DFT results

Formula  Symmetry  System  Theory  Remark  Result  lab value
rhombohedral As$_{2}$Te$_{3}$  -  -  HISS+SOC  -  calculated smallest direct gap 0.412 eV; hole mass (harmonic mean over directions) 0.098 m_e  As2Te3 (C2/m): band gap 1.0 eV (298 K); As2Te3 (monoclinic, P21/c): hole mass 0.5 m_e (density-of-states)
BeLiN (001)  P2$_{1}$/c, monoclinic  thickness t = 7.1 Å  HISS  -  calculated smallest direct gap 3.179 eV  -
Ag$_{3}$LaSb$_{2}$  P-3m1, trigonal  -  HISS  -  calculated smallest direct gap 0.895 eV  -
IrCuS$_{2}$  -  (11-20) surface slab, roughly 14 angstroms thick, using the ordered phase's crystallographic axes, outermost iridium atoms replaced by rhodium  HSE06  -  calculated smallest direct gap 1.081 eV  -
TaYN$_{2}$O  Pmc2$_{1}$, orthorhombic  -  HISS+SOC  -  calculated smallest direct gap 4.299 eV  TaYN2O (alloy, Pnma): band gap 2.1 eV (diffuse reflectance)
SnCs$_{2}$Br$_{4}$I$_{2}$  I4/mmm, tetragonal  -  HISS  -  calculated smallest direct gap 2.298 eV  SnCs2Br4I2 (alloy, Fm-3m): band gap 1.63 eV (film, from diffuse reflectance spectra)
CsScCdBr6  P312  -  HISS  -  calculated smallest direct gap 4.922 eV  -
Cd$_{2}$MgSe$_{3}$ (110)  C2/m, monoclinic  thickness t = 11.2 Å  HISS+SOC  -  calculated smallest direct gap 1.976 eV  -
Sn$_{2}$Pb$_{2}$SeTe$_{3}$ (100)  C2/m, monoclinic  thickness t = 14.5 Å  HSE06  -  calculated smallest direct gap 1.165 eV  -
ZnBaOS (100)  Pca2$_{1}$, orthorhombic  thickness t = 15.6 Å  r²SCAN  -  calculated smallest direct gap 2.370 eV  -
AgTlO2  R-3m  -  HSE06  doubtful  calculated smallest direct gap 0.739 eV  -
Sn2PtSe6  R-3  sheet, 2 layers  HSE06  -  calculated smallest direct gap 1.967 eV; hole mass (harmonic mean over directions) 1.445 m_e  -
Hf$_{2}$S$_{3}$Se  Pm, monoclinic  -  HSE06+D3  -  calculated smallest direct gap 1.737 eV  -
CsBeF3  P212121  (100) surface, 9.6 Å film  HISS+SOC  -  calculated smallest direct gap 8.730 eV  -
CdPb$_{2}$Te$_{3}$ (10-10)  P-3m1, trigonal  thickness t = 11.6 Å  HSE06  -  calculated smallest direct gap 1.283 eV  -
B$_{3}$N$_{2}$P (100)  I-4m2, tetragonal  thickness t = 6.9 Å  r²SCAN+D3(BJ)-ATM  -  calculated smallest direct gap 1.078 eV  -
orthorhombic BeSiN$_{2}$  -  -  rSCAN  -  calculated smallest direct gap 5.981 eV  -
AlInN$_{2}$  Pna2$_{1}$, orthorhombic  -  optB88-vdW  -  calculated smallest direct gap 1.731 eV  Al0.5In0.5N (alloy, wurtzite, P63mc): optical gap 2.56 eV (film, sputtered on sapphire, degenerate n-type 10^20-10^21 cm-3, Burstein-Moss shifted)
Bi$_{5}$SbSe$_{3}$Te$_{6}$  Cm, monoclinic  -  LDA  -  calculated smallest direct gap 0.250 eV  -
GeSiS$_{3}$  P2$_{1}$/c, monoclinic  atomically thin sheet, 1 ML  HISS  -  calculated smallest direct gap 3.661 eV  -
Cd2HgSSe2  Cmc21  (010) surface, 7.4 Å film  HSE06  -  calculated smallest direct gap 1.963 eV  -
Al$_{2}$B$_{2}$P$_{3}$As  P3m1, trigonal  -  r²SCAN  -  calculated smallest direct gap 0.586 eV  -
Mg$_{5}$CaSe$_{6}$ (010)  C2/m, monoclinic  thickness t = 17.6 Å  LDA  -  calculated smallest direct gap 0.857 eV  -
TaMoVO$_{6}$ (101)  P-42$_{1}$m, tetragonal  thickness t = 8.3 Å  HSE06  -  calculated smallest direct gap 0.914 eV  -